With GGA-PBEsol, we obtain for LaMoN3 (space group Cmcm) a bulk modulus of 136 GPa. With MACE-MPA-0 (machine-learned potential), we obtain for Pb₅S₂Se₂Te (space group R3m) (+2% uniaxial deformation along [0001], cell otherwise fixed) (remark: without LO-TO splitting) a highest zone-center phonon of 233 cm⁻¹. Calculations on A15 V3Pt (space group Pm-3n) (-1.5% uniaxial strain along [110]) with MEAM (force field) (remark: without LO-TO splitting) yield a highest zone-center phonon of 271 cm⁻¹. With r²SCAN+D3(BJ)-ATM, we obtain for intermetallic BaAgCu (space group P6̄m2) a density of states within about 0.2 eV of the Fermi level of 0.416 states/eV per atom, a mean Fermi velocity of 5.609 10⁵ m/s, a Drude plasma energy (mean over directions) of 4.085 eV, a Drude plasma energy (in the basal plane) of 4.419 eV, a Drude plasma energy (along c) of 3.317 eV and a resistivity times mean free path, ρλ (mean over directions) of 21.44 10⁻¹⁶ Ω m². With HSE06 hybrid DFT, we obtain for the bismuth vanadium oxide BiVO₄ (space group C2/m) a formation energy of -1.9 eV per atom. Calculations on Sr₂InO₃F (space group P4/nmm) (same cell size and shape as Ba₂InO₃F) with HSE06 hybrid DFT yield a theoretical band gap of 3.0 eV. Calculations on HfTa3P4 (space group Pm-3m) with r²SCAN-L yield a formation energy of -0.6 eV per atom. Calculations on the magnesium niobium oxide MgNb₂O₆ (space group P2₁/c) with GGA-PBEsol yield a bulk modulus of 113 GPa. With optB88-vdW, we obtain for In3Sn (space group I4/mmm) a volume of 29 Å³ per atom. Calculations on the rhodium silicide Rh₃Si (space group P4/mmm) with MACE-MPA-0 (machine-learned potential) yield an elastic constant C44 of 104.7 GPa, a Poisson's ratio (Hill average) of 0.324, a longitudinal speed of sound in a polycrystal of 5.948 km/s, a transverse speed of sound in a polycrystal of 3.036 km/s and an elastic Debye temperature of 425.5 K. Calculations on the sodium calcium tin chloride Na₂CaSnCl₆ (space group R3) with PET-OMAD-S (machine-learned potential) yield a formation energy of -1.8 eV per atom. Calculations on wurtzite GaAs (space group P6₃mc) (applied [0001]–[112̄0] shear of +2.25%) with HISS yield a lowest optical phonon at the zone centre (negative if imaginary) of 66.19 cm⁻¹. With r²SCAN+D3(BJ), we obtain for antiperovskite Ca3SnO (space group Pm-3m) a volume of 22 Å³ per atom. In the lab, Ca3SnO (Pm-3m) shows a volume of 22.59 Å³/atom (diffraction). Calculations on Li2AgAsS4 (space group I-42m) (+3% biaxial strain in the (100) plane) with GGA-PBEsol yield a static dielectric constant of 9. With r2SCAN meta-GGA, we obtain for rhombohedral KNbO₃ (+2% (112̄0) biaxial strain, out-of-plane dimension fixed) a mean distance to the nearest neighbour of 2.058 Å, a shortest distance from O to its first shell of neighbours of 1.871 Å and a longest distance from O to its first shell of neighbours of 2.246 Å. Calculations on chalcopyrite AgAlS₂ with r²SCAN+D3(BJ)-ATM yield a formation energy of -1.0 eV per atom.